1. SrNiCuGa [R3m, rhombohedral], Ca$_{\mathrm{Sr}}$, sublattice concentration 1/8: r2SCAN lattice parameter along the a axis 4.188 Å, cell parameter along the c axis 15.64 Å, mean dopant–neighbour distance over the 14 closest atoms 3.338 Å, volumetric strain based on volume per atom -0.987 %
2. CaCu$_{4}$Zn$_{4}$ [I4/m, tetragonal]: r²SCAN+D3(BJ) average volume per atom 15.8 Å³ per atom
3. TaRe$_{3}$S$_{4}$Te$_{4}$ [R3m, rhombohedral], Sb$_{\mathrm{Te}}$ (next to 3 Re), sublattice concentration 1/16: HSE06 DOS within ~0.4 eV of E$_{F}$ 0.287 states/eV per atom
4. ordered Hf$_{0.5}$Zr$_{0.5}$GeAs [P4mm, tetragonal]: BLYP DOS within ~0.4 eV of E$_{F}$ 0.338 states/eV per atom
5. Rb$_{2}$LaOsO$_{6}$ [Fm$\bar{3}$m, cubic]: PBEsol DOS within ~0.4 eV of E$_{F}$ 0.437 states/eV per atom
6. ordered Bi$_{2}$S$_{1.5}$Te$_{1.5}$ [Cm, monoclinic], neutral S$_{\mathrm{Te}}$ (site 2 of 3), 30-atom supercell: r²SCAN+D3(BJ) average nearest-neighbor outward relaxation at the defect site -0.077 Å, largest displacement of a host atom 0.077 Å
7. LuVO$_{4}$ [C2/c, monoclinic], Ir$_{\mathrm{Lu}}$, sublattice concentration 1/4: AM05 calculated widest band gap in the vicinity of the Fermi level 1.222 eV, calculated energy of the lowest unoccupied state relative to the highest occupied state 1.222 eV [experiment: undoped LuVO4 (I41/amd): band gap = 3.87 eV (luminescence excitation spectra)]
8. ordered Cd$_{0.6}$Zn$_{0.4}$S$_{0.6}$Se$_{0.4}$(100) slab [Imm2, orthorhombic], 8.1 Å slab: HISS (remark: doubtful: it includes the strain energy of another functional's geometry) E$_{surf}$ 0.40 J m⁻²